compound, space group, case, functional, remark, result, measured
Mn-Fe-Ni compound MnFeNi6, P4/mmm, +1% isotropic strain within the (100) plane, DFT-LDA, -, DOS near E_F (about ±0.2 eV) 0.716 states/eV per atom; spin polarization near the Fermi level -40.45 %; largest atomic spin magnetic moment 3.443 μ_B, -
manganese iron silicide (Mn3FeSi4), R3, "+2% uniaxial deformation along [0001], cell otherwise fixed", DFT (PBE), -, DOS near E_F (about ±0.2 eV) 0.734 states/eV per atom; spin polarization near the Fermi level -53.15 %; largest atomic spin magnetic moment 0.908 μ_B; axial stress under uniaxial loading (tensile positive) 7.420 GPa, -
L12 ScPd3, Pm-3m, -, RPBE, -, DOS near E_F (about ±0.2 eV) 0.622 states/eV per atom; Fermi-surface average of v_F 3.808 10⁵ m/s, -
rhombohedral Sb, R-3m, +4.5% shear strain between [0001] and [1-100], DFT (r2SCAN), "doubtful: the k-mesh, or the interpolation on it, may be too coarse", DOS near E_F (about ±0.2 eV) 0.065 states/eV per atom, -
Co4HfNbSi4, Cmmm, "+2.4% biaxial strain in the (010) plane, other dimensions held", DFT (PBE), -, "DOS near E_F (about ±0.2 eV) 0.604 states/eV per atom; energy relative to the unstrained structure 19.89 meV atom⁻¹; average in-plane normal stress (+ tensile, − compressive) 9.607 GPa", -
tin silicide (SnSi2), Imma, applied [100]–[001] shear of +3%, WC, -, DOS near E_F (about ±0.2 eV) 0.143 states/eV per atom, -
PbHgO2, Pmma, -, DFT (r2SCAN), -, DOS near E_F (about ±0.2 eV) 0.200 states/eV per atom, -
Fe4CoPt5, P4/mmm, "-2.25% uniaxial strain along [100], other dimensions held", DFT (PBEsol), -, DOS near E_F (about ±0.2 eV) 0.730 states/eV per atom; spin polarization near the Fermi level -38.88 %; largest atomic spin magnetic moment 2.832 μ_B; axial stress under uniaxial loading (tensile positive) -11.88 GPa, -
C15 ZrFe2, Fd-3m, -2.25% axial strain in the [110] direction, r2SCAN+rVV10, -, DOS near E_F (about ±0.2 eV) 0.535 states/eV per atom; spin polarization near the Fermi level -0.64 %; largest atomic spin magnetic moment 2.249 μ_B, "unstrained ZrFe2 (MgCu2 type, Fd-3m): ordered moment = 1.56 μB (for Fe)"
molybdenum cobalt nickel silicide (Mo2CoNiSi2), R-3m, +2% isotropic strain within the (0001) plane, optB88-vdW, -, DOS near E_F (about ±0.2 eV) 0.577 states/eV per atom, -
platinum telluride (PtTe2), P-3m1, +1% isotropic strain within the (10-10) plane, r2SCAN+rVV10, -, DOS near E_F (about ±0.2 eV) 0.402 states/eV per atom, -
rock-salt HgS, Fm-3m, on the lattice of CdS, PBEsol+SOC, -, DOS near E_F (about ±0.2 eV) 0.438 states/eV per atom; Fermi-surface average of v_F 5.994 10⁵ m/s, -
Fe-Pt-Ni compound FePt2Ni, P4/mmm, -2% axial strain in the [001] direction, DFT (PBE), -, DOS near E_F (about ±0.2 eV) 0.771 states/eV per atom; Fermi-surface average of v_F 3.759 10⁵ m/s; spin polarization near the Fermi level -53.82 %; largest atomic spin magnetic moment 3.111 μ_B, -
ordered NiSi0.25Ge0.75, Pm, +2% isotropic strain within the (001) plane, DFT (PBE), -, "DOS near E_F (about ±0.2 eV) 0.298 states/eV per atom; energy relative to the unstrained structure 7.053 meV atom⁻¹; average in-plane normal stress (+ tensile, − compressive) 4.055 GPa", -
WMoCSi, P3m1, +1% isotropic strain within the (0001) plane, DFT (PBE), -, "DOS near E_F (about ±0.2 eV) 0.345 states/eV per atom; Fermi-surface average of v_F 4.250 10⁵ m/s; energy relative to the unstrained structure 3.638 meV atom⁻¹; average in-plane normal stress (+ tensile, − compressive) 4.463 GPa", -
L12 Pt3In, Pm-3m, -, DFT (PBE), -, DOS near E_F (about ±0.2 eV) 0.795 states/eV per atom; Fermi-surface average of v_F 3.707 10⁵ m/s; polycrystalline shear modulus in the Voigt-Reuss-Hill approximation 67.86 GPa; Young's modulus E in the Hill approximation 182.8 GPa; elastic tensor component C11 262.9 GPa; elastic tensor component C12 166.3 GPa, -
rocksalt InP, -, -, DFT-LDA, -, DOS near E_F (about ±0.2 eV) 0.511 states/eV per atom; Fermi-surface average of v_F 7.842 10⁵ m/s; polycrystalline shear modulus in the Voigt-Reuss-Hill approximation 43.01 GPa; Young's modulus E in the Hill approximation 111.5 GPa; total energy per atom referenced to the zinc-blende (B3) structure 178.5 meV atom⁻¹, "InP (F-43m): shear modulus = 34.3 GPa (isotropic average of measured elastic constants), Young's modulus = 86 GPa"
V-Ga compound V3Ga, Cmmm, -, DFT-LDA, -, DOS near E_F (about ±0.2 eV) 1.200 states/eV per atom; Fermi-surface average of v_F 2.779 10⁵ m/s, -
Hf4CN3, Cmmm, "+1.5% uniaxial deformation along [010], cell otherwise fixed", DFT (PBE), -, DOS near E_F (about ±0.2 eV) 0.238 states/eV per atom, -
ordered Ba0.5Sr0.5Si2, P2/m, "(010) in-plane biaxial strain of +1.5%, no out-of-plane cell relaxation", DFT (PBEsol), -, "DOS near E_F (about ±0.2 eV) 0.270 states/eV per atom; energy relative to the unstrained structure 4.085 meV atom⁻¹; average in-plane normal stress (+ tensile, − compressive) 1.850 GPa", -
In2CTe, R-3m, -, DFT (PBE), -, DOS near E_F (about ±0.2 eV) 0.345 states/eV per atom; Fermi-surface average of v_F 7.873 10⁵ m/s, -
fcc Ru, -, -, DFT (PBEsol), -, DOS near E_F (about ±0.2 eV) 1.049 states/eV per atom; Fermi-surface average of v_F 6.948 10⁵ m/s; polycrystalline shear modulus in the Voigt-Reuss-Hill approximation 208.1 GPa; Young's modulus E in the Hill approximation 518.2 GPa; elastic tensor component C11 523.6 GPa; elastic tensor component C44 273.4 GPa, "Ru (P63/mmc): shear modulus = 176 GPa; Ru (hcp, P63/mmc): Young's modulus = 422 GPa"
lithium cobalt gallium oxide (LiCo2GaO4), C2/m, +2% isotropic strain within the (001) plane, WC, doubtful, DOS near E_F (about ±0.2 eV) 0.073 states/eV per atom, -
tantalum nitride (Ta4N5), I4/m, -1% isotropic strain within the (110) plane, DFT (PBEsol), -, "DOS near E_F (about ±0.2 eV) 0.170 states/eV per atom; energy relative to the unstrained structure 5.015 meV atom⁻¹; average in-plane normal stress (+ tensile, − compressive) -7.180 GPa", -